DFT results

formula; symmetry; system; method; remark; result; observed
C₈H₁₂N₄; No. 2; P = 2 GPa; DD-r²SCANH; -; calculated smallest direct gap 7.031 eV; -
AsCl₅ (arsenic(V) chloride); No. 12; P = 1.5 GPa; HSE06+D3; -; calculated band gap 2.37 eV; -
PbMgCs₂; No. 63; -; r2SCAN; -; calculated band gap 0.35 eV; -
C₁₄H₆Mn₂O₆; No. 2; P = 6 GPa; r²SCAN+D3(BJ); doubtful; mean electron mass 5.18 electron masses; -
AlCo₂Si₂; No. 164; +2.25% [11̄00]/[112̄0] shear strain; MS-B86bl; -; calculated band gap 0.00 eV; -
Cd₂Ca₆N; No. 225; -1% equibiaxial strain in (111); MACE-MPA-0 (machine-learned potential); -; "energy relative to the unstrained cell 1.151 meV/atom; mean in-plane stress, positive in tension -0.651 GPa"; -
Zn₃Mg₄O₇; No. 166; R3̄m site ordering, fraction of unlike pairs = 43%; r2SCAN; -; energy relative to the R-3m order with 14% unlike pairs -1.883 meV/atom; -
V₂MgO₄; No. 141; P = 5 GPa; HSE06; -; net moment 0.00 μB per atom; -
Mo₂V₅; No. 139; -; HSE06; -; calculated band gap 0.00 eV; -
Zn₂MgK₃Sb₃O₁₂; No. 5; -; SevenNet-l3i5 (machine-learned potential); -; energy of formation -1.55 eV per atom; -
C₄H₇I₂NTe₂; No. 9; ε_[001] = +2.4%, uniaxial; HSE06; -; volume 19.4 Å³ per atom; -
Cu2GaAsSe4; I-4; -; PBEsol; -; mean electron mass 0.49 electron masses; -
rock salt uranium monoarsenide; -; -; r2SCAN; -; energy of formation -1.15 eV per atom; formation enthalpy -234.3 kJ/mol (298.15 K, National Bureau of Standards selected thermochemical value)
Pt₅Mn₄; No. 139; -; r2SCAN; -; volume 15.1 Å³ per atom; -
ordered Ti₂Sn₀.₅Si₀.₅C; No. 187; ε_[112̄0] = +0.5%, uniaxial; r2SCAN; -; "density of states within about 0.2 eV of the Fermi level 0.395 states/eV per atom; energy relative to the unstrained cell 0.260 meV/atom; uniaxial stress, positive in tension 1.272 GPa"; -
CuCsSe; No. 194; -; GW (G0W0@HSE06); -; calculated band gap 1.54 eV; -
ordered Cd₀.₂Hg₀.₂Zn₀.₆S; No. 160; -; r²SCAN-L; doubtful: it includes the strain energy of another functional's geometry; energy of formation -0.72 eV per atom; -
Co4ZnAl3; P4/mmm; -; PET-OMat-S (machine-learned potential); -; energy of formation -0.46 eV per atom; -
InGeSb; Cm; on the lattice of InSnSb; TM; -; calculated band gap 0.00 eV; -
Ir₄CoLu; No. 65; P = 10 GPa; PBEsol; -; "lattice constant a 5.175 Å; lattice constant b 8.436 Å; lattice constant c 4.196 Å; density 18.18 g/cm³; mean distance to the nearest neighbour 2.534 Å; mean distance from the Lu site to its 18 nearest neighbours 3.150 Å"; -
C₆N₄ (TCNE); No. 14; -0.8% equibiaxial strain in (010); r²SCAN+D3(BJ); doubtful; hole mass (harmonic mean over directions) 1.964 m_e; -
CuPt-ordered GaP₀.₅As₀.₅; -; P = 1.5 GPa; GW (G0W0@PBE); -; calculated smallest direct gap 1.924 eV; GaP0.5As0.5 (alloy, F-43m): smallest direct gap 2.04 eV (polycrystal, 1e+17 carriers per cm³, 300 K, electroreflectance)
Ba2CdGa7; P-4m2; -; PBEsol; -; energy of formation -0.45 eV per atom; -
AgGaS₂ (AGS); No. 160; -; HSE06; -; "calculated smallest direct gap 1.887 eV; hole mass (harmonic mean over directions) 0.576 m_e; median energy of the optical transitions 6.152 eV"; AgGaS2 (I-42d): band gap 2.62 eV (298 K)